| formula | symmetry | case | method | result | experiment |
|---|---|---|---|---|---|
| RbMgBr3 | P4/mbm, #127 | - | DFT-r2SCAN | volume per atom 30.2 A^3/atom | - |
| iron dioxide | Fddd, #70 | - | r2SCAN+U | computed band gap 0.97 eV | - |
| SnS2O7 | C2, #5 | - | DFT-PBE | volume per atom 17.7 A^3/atom | - |
| rhodium orthovanadate | P-42_1m, #113 | - | DFT-r2SCAN | density ρ 5.99 g cm⁻³; E_hull (compound itself excluded from the hull) -25 meV atom⁻¹; energy of cohesion 5.42 eV atom⁻¹ | - |
| NaRaAs | P-62m | - | DD-r2SCANH with spin-orbit coupling | excess of the smallest direct bandgap over the fundamental bandgap at the DD-r2SCANH level 0.00 eV | - |
| BaMn2O3 | Immm, #71 | - | r2SCAN+U | magnetic moment 0.00 μB/atom | - |
| MnNb2O6 | Pbcn | - | r2SCAN+U | volume per atom 11.8 A^3/atom | volume = 11.73 Å³/atom (diffraction) |
| TiTeBr | Pm, #6 | - | DFT-r2SCAN | magnetic moment 0.33 μB/atom | - |
| LaSbSiO6 | P312, #149 | - | DFT-r2SCAN | volume per atom 12.6 A^3/atom | - |
| MnS2O7 | C2, #5 | pH: 7 | a Pourbaix diagram (r2SCAN+rVV10, with tabulated energies of ions and oxides) | Pourbaix decomposition energy at pH 7 and 0.6 V 0.31 eV atom⁻¹; proportion of atoms other than O and H forming aqueous or gaseous species at 0.6 V and pH 7 100 %; V(O-containing solid products)/V(parent) at pH 7, E = 0.6 V 0.0 | - |
| Y3BiThSe5 | Cmmm, #65 | - | DFT-HSE06 | computed direct band gap 0.27 eV | - |
| CaLu2HfO6 | Pmn21 | no spin | DFT-r2SCAN | volume per atom 11.8 A^3/atom | - |
| AlSbTe | Cc, #9 | - | r2SCANh | magnetic moment 0.00 μB/atom | - |
| barium rhodate | R-3c, #167 | - | DFT-r2SCAN | magnetic moment 0.20 μB/atom | - |
| Be3HCl5 | C2/m, #12 | - | r2SCAN+rVV10 | volume per atom 20.7 A^3/atom | - |
| RbNa5Se3 | P-3m1, #164 | - | DFT-r2SCAN | magnetic moment 0.00 μB/atom | - |